DFT results

Formula  Space group  Method  Remark  Result  expt.
ZnGaPS  R3m  r2SCAN  -  electronic permittivity 7.25; ionic permittivity 2.81; refractive index 2.69; birefringence 0.061; reflectance below the gap 0.210; electronic polarisability 12.9 Å³ per formula unit  -
BaSr₃Ca₂Mo₂O₁₂  R3m, No. 160  r2SCAN  has imaginary modes  electronic permittivity 4.32; refractive index 2.08; birefringence 0.013; reflectance below the gap 0.123; electronic polarisability 35.8 Å³ per formula unit; highest polar longitudinal frequency 842 cm-1  -
As₂S₅  C2/c, No. 15  r2SCAN and r2SCAN+rVV10  -  electronic permittivity 6.89; ionic permittivity 2.37; refractive index 2.62; birefringence 0.948; reflectance below the gap 0.201; electronic polarisability 27.8 Å³ per formula unit  As2S5 (amorphous): refractive index = 2.2 (at 633 nm)
Y₃In₃HfSe₈  R-3m, No. 166  r2SCAN and r2SCAN+rVV10  -  electronic permittivity 8.37; ionic permittivity 17.2; refractive index 2.89; birefringence 0.255; reflectance below the gap 0.236; electronic polarisability 73.2 Å³ per formula unit  -
Sr₆Y₂Al₄O₁₅  C2, No. 5  HSE06  -  electronic permittivity 3.13; refractive index 1.77; birefringence 0.017; reflectance below the gap 0.077; electronic polarisability 38.5 Å³ per formula unit  -
MoOCl₃  P2₁/c, No. 14  HSE06  -  electronic permittivity 3.39; refractive index 1.84; birefringence 0.172; reflectance below the gap 0.088; electronic polarisability 12.1 Å³ per formula unit  -
Mg₂FeRuO₆  R3, No. 146  r2SCAN+U and HSE06  -  electronic permittivity 5.92; ionic permittivity 13.8; refractive index 2.43; birefringence 0.001; reflectance below the gap 0.174; electronic polarisability 15.2 Å³ per formula unit  -
CaSnO3  P21/c  r2SCAN  -  electronic permittivity 3.77; ionic permittivity 9.99; refractive index 1.94; birefringence 0.052; reflectance below the gap 0.102; electronic polarisability 7.39 Å³ per formula unit  -
NaAgZr₂F₁₁  P-1, No. 2  r2SCAN and HSE06  -  electronic permittivity 2.26; ionic permittivity 5.68; refractive index 1.50; birefringence 0.074; reflectance below the gap 0.041; electronic polarisability 15.9 Å³ per formula unit  -
Cs₃Ta(O₂)₄  I-42m, No. 121  r2SCAN  -  electronic permittivity 2.76; ionic permittivity 5.25; refractive index 1.66; birefringence 0.013; reflectance below the gap 0.062; electronic polarisability 20.2 Å³ per formula unit  -
AgSO3  P21/c  r2SCAN  -  electronic permittivity 2.92; ionic permittivity 3.55; refractive index 1.71; birefringence 0.036; reflectance below the gap 0.069; electronic polarisability 7.09 Å³ per formula unit  -
BaVF₇  P2₁/m, No. 11  r2SCAN  -  electronic permittivity 2.77; ionic permittivity 8.48; refractive index 1.67; birefringence 0.059; reflectance below the gap 0.062; electronic polarisability 10.9 Å³ per formula unit  -
Ba4Ir3TaO12  R-3m  HSE06  -  electronic permittivity 6.01; refractive index 2.45; birefringence 0.756; reflectance below the gap 0.177; electronic polarisability 41.3 Å³ per formula unit  -
Ba2YO3F  P4/nmm  HSE06  -  electronic permittivity 3.30; refractive index 1.82; birefringence 0.021; reflectance below the gap 0.084; electronic polarisability 13.5 Å³ per formula unit  -
CsCdBr3  P63/mmc  r2SCAN and r2SCAN+rVV10  -  electronic permittivity 3.31; ionic permittivity 4.77; refractive index 1.82; birefringence 0.039; reflectance below the gap 0.084; electronic polarisability 17.4 Å³ per formula unit  refractive index = 1.76 (at 1000 nm, quoted in a review table)
Be₂TeS  I-42d, No. 122  HSE06  -  electronic permittivity 6.06; refractive index 2.46; birefringence 0.006; reflectance below the gap 0.178; electronic polarisability 10.9 Å³ per formula unit  -
K₂TiF₆  P6₃mc, No. 186  r2SCAN  -  electronic permittivity 2.19; ionic permittivity 5.27; refractive index 1.48; birefringence 0.015; reflectance below the gap 0.038; electronic polarisability 9.10 Å³ per formula unit  K2TiF6 (P-3m1): refractive index = 1.475 (at 589 nm)
Gd₂CuO₄  Cmce, No. 64  HSE06  -  electronic permittivity 4.66; refractive index 2.16; birefringence 0.257; reflectance below the gap 0.135; electronic polarisability 11.8 Å³ per formula unit  Gd2CuO4 (I4/mmm): electronic permittivity = 5.9 (single crystal, in the basal plane, 300 K, infrared reflectance)
Ti4SnO10  P-1  HSE06  -  electronic permittivity 5.42; refractive index 2.33; birefringence 0.208; reflectance below the gap 0.159; electronic polarisability 23.0 Å³ per formula unit  -
MnP4O12  P21  HSE06  -  electronic permittivity 2.78; refractive index 1.67; birefringence 0.136; reflectance below the gap 0.063; electronic polarisability 21.0 Å³ per formula unit  -
InMoO₄  P2₁/c, No. 14  HSE06  -  electronic permittivity 5.67; refractive index 2.38; birefringence 0.083; reflectance below the gap 0.167; electronic polarisability 10.5 Å³ per formula unit  -
monoclinic SiP₂O₇  -  r2SCAN  -  electronic permittivity 2.61; ionic permittivity 3.41; refractive index 1.62; birefringence 0.006; reflectance below the gap 0.056; electronic polarisability 9.08 Å³ per formula unit  -
MgZnSe₂  Pmn2₁, No. 31  HSE06  -  electronic permittivity 5.06; refractive index 2.25; birefringence 0.019; reflectance below the gap 0.148; electronic polarisability 13.3 Å³ per formula unit  -
chalcopyrite CaGeN₂  -  r2SCAN  -  electronic permittivity 5.19; ionic permittivity 9.55; refractive index 2.28; birefringence 0.071; reflectance below the gap 0.152; electronic polarisability 7.31 Å³ per formula unit  -